Pb2ZrTiO6 in P4mm, -2.4% biaxial strain in the (001) plane / PBEsol / lowest optical-branch frequency at the BZ center (negative for an imaginary mode): 41.25 cm⁻¹
wurtzite AsGa, (0001) biaxial strain, ε = +1.2% / PBE / volume per atom: 24.2 Å³ per atom [experiment: unstrained AsGa (F-43m): volume = 22.59 Å³/atom (diffraction)]
CaSnO3 in R-3, +1% uniaxial strain along [0001] / PBEsol / a-axis lattice constant: 5.500 angstrom / unit-cell edge length c: 15.40 angstrom / mass density: 5.105 g/cc / mean nearest-neighbor separation: 2.109 angstrom / minimum first-shell distance around O: 2.065 angstrom / longest center-to-vertex distance in the O coordination polyhedron: 2.457 angstrom [experiment: unstrained CaSnO3 (R-3): a = 5.487, c = 15.287 Å (diffraction); unstrained CaSnO3 (perovskite type, Pnma): density = 5.572 g/cm³ (X-ray cell volume)]
cubic F6KNaV in F-43m, (001) biaxial strain, ε = -1% / rSCAN / total magnetic moment per atom: 0.11 Bohr magnetons per atom
Y3Sc2AlN6 in P3m1, -2% biaxial strain in the (0001) plane / PBE / calculated lowest direct bandgap: 0.811 eV
tetragonal Co5Ge2Si3 in P4/mmm, (001) biaxial strain, ε = +2.25% / PBEsol / total magnetic moment per atom: 0.20 Bohr magnetons per atom
tetragonal HfO4Sn in I41/amd / PBE / volume per atom: 13.2 Å³ per atom
InGaPAs in P-4m2, -3.6% biaxial strain in the (110) plane / PBEsol / volume per atom: 23.1 Å³ per atom
trigonal AlInN2 in P3m1 / PBE / calculated lowest direct bandgap: 0.312 eV [experiment: Al0.5In0.5N (alloy, wurtzite, P63mc): optical gap = 2.56 eV (film, sputtered on sapphire, degenerate n-type 10^20-10^21 cm-3, Burstein-Moss shifted)]
trigonal La2O6ScY in P3m1 / PBEsol (remark: doubtful: the cell is unstable against strain in DFT) / c11: 195.3 GPa / c12: 170.3 GPa / c13: 106.4 GPa / c33: 148.0 GPa / c44: 73.57 GPa
HfZrO4 in Pmmn / PBE / enthalpy of formation: -3.40 eV/atom
ClFe2P, two-dimensional crystal, +1% uniaxial strain along the shortest lattice vector / PBE / calculated electronic band gap: 0.00 eV